Simulation summary

GGA-PBEsol run on cubic SrTiO3 in Pm-3m, at 4.5 GPa finished: mean atomic volume = 11.6 Å³/atom; vs lab value: SrTiO3 (Pm-3m) at ambient pressure: volume = 11.85 Å³/atom (diffraction)
GGA-PBEsol run on cobalt(II) selenide in P63mc, no. 186, 3 GPa finished: mean atomic volume = 15.8 Å³/atom; vs lab value: CoSe (P63/mmc) at ambient pressure: volume = 15.12 Å³/atom (diffraction)